First-principles data

Crystal	Symmetry	Theory	Result	experimental value
Mg4O8PbSi	No. 216	PBEsol	theoretical density 5.075 g/cc; average nearest-neighbor distance ⟨d_NN⟩ 1.895 Å; unit-cell edge length a 8.447 Å; ⟨d_NN⟩ (Pb site, 4-fold coordination) 2.026 Å	-
ZrTaC2	Fd-3m	PBEsol	theoretical density 10.47 g/cc; average nearest-neighbor distance ⟨d_NN⟩ 2.254 Å; unit-cell edge length a 9.091 Å	-
Ca2Bi2Te5	P-3m1	rVV10	theoretical density 5.768 g/cc; average nearest-neighbor distance ⟨d_NN⟩ 3.130 Å; unit-cell edge length a 4.761 Å; lattice constant c 16.66 Å; ⟨d_NN⟩ (Ca site, 3-fold coordination) 3.003 Å	-
Al2CuNi	No. 187	PBE	theoretical density 5.548 g/cc; average nearest-neighbor distance ⟨d_NN⟩ 2.505 Å; unit-cell edge length a 2.781 Å; lattice constant c 7.871 Å; ⟨d_NN⟩ (Ni site, 12-fold coordination) 2.626 Å	-
TiReS3Te	P3m1	PBE+D3(BJ)	theoretical density 6.446 g/cc; average nearest-neighbor distance ⟨d_NN⟩ 2.456 Å; unit-cell edge length a 3.342 Å; lattice constant c 12.19 Å; ⟨d_NN⟩ (Ti site, 3-fold coordination) 2.375 Å	-
Hf2Zr2Si3Ge	Pm	PBEsol	theoretical density 8.405 g/cc; average nearest-neighbor distance ⟨d_NN⟩ 2.581 Å; unit-cell edge length a 5.273 Å; b 3.746 Å; lattice constant c 7.442 Å; conventional unit cell angle β 110.6 deg	-
CuIn2O6Sn	No. 187	PBE	theoretical density 6.474 g/cc; average nearest-neighbor distance ⟨d_NN⟩ 2.039 Å; unit-cell edge length a 3.582 Å; lattice constant c 11.72 Å; ⟨d_NN⟩ (Cu site, 5-fold coordination) 2.016 Å	-
thiospinel CuTi2S4	Fd-3m	PBE	theoretical density 3.786 g/cc; average nearest-neighbor distance ⟨d_NN⟩ 2.316 Å; unit-cell edge length a 10.03 Å; ⟨d_NN⟩ (Ti site, 6-fold coordination) 2.458 Å	a = 10.006 Å (293 K, diffraction)